Calculations on Al6AsP2Sb3 (Cm) with DFT-PBEsol yield a mean atomic volume of 25.1 Å3/atom. Calculations on PbMgF<sub>4</sub> (P4/mmm) with DFT-PBEsol yield a mean atomic volume of 13.4 Å3/atom. With DFT (LDA), we obtain for Fe2P-type Pt2Ge (P-62m) a mean atomic volume of 15.0 Å3/atom. Calculations on NbTaLi<sub>2</sub>O<sub>6</sub> (R3) with DFT-PBE yield a mean atomic volume of 10.9 Å3/atom. With PET-MAD-S 1.6 (machine-learned potential), we obtain for NbTiGeSi<sub>3</sub> (C222) a mean atomic volume of 14.6 Å3/atom. Calculations on zinc tin antimonide (R3m) with DFT (LDA) yield a mean atomic volume of 30.8 Å3/atom. Calculations on AlIn<sub>2</sub>Sb<sub>2</sub>As (Imm2) with MACE-MPA-0 (machine-learned potential) yield a mean atomic volume of 31.5 Å3/atom. With DFT-PBEsol, we obtain for GaSc<sub>2</sub>N<sub>3</sub> (Immm) a mean atomic volume of 10.6 Å3/atom. With revPBE, we obtain for VCr2Ta3C6 (P3) a mean atomic volume of 10.9 Å3/atom. With PBE+D4, we obtain for B4Sb3P (P-43m) a mean atomic volume of 16.1 Å3/atom. With MACE-MPA-0 (machine-learned potential), we obtain for auricupride (Cu<sub>3</sub>Au) a mean atomic volume of 13.6 Å3/atom. When it is measured, the volume is 13.08 Å³/atom (diffraction). With DFT-PBEsol, we obtain for Ag<sub>3</sub>Pd (P-6m2) a mean atomic volume of 16.1 Å3/atom. Calculations on GaInSSe (R3m) with r2SCAN+D3(BJ) yield a mean atomic volume of 25.3 Å3/atom. Calculations on hexagonal trilithium phosphide with MACE-MPA-0+D3(BJ) (machine-learned potential) yield a mean atomic volume of 13.6 Å3/atom. In experiments on it, the volume is 14.63 Å³/atom (167 K, diffraction). With PET-OMAD-S (machine-learned potential), we obtain for W<sub>2</sub>S<sub>5</sub>O (I4/mmm) a mean atomic volume of 22.6 Å3/atom. Calculations on PbSn<sub>2</sub>MgO<sub>4</sub> (I4mm) with DFT (LDA) yield a mean atomic volume of 17.0 Å3/atom.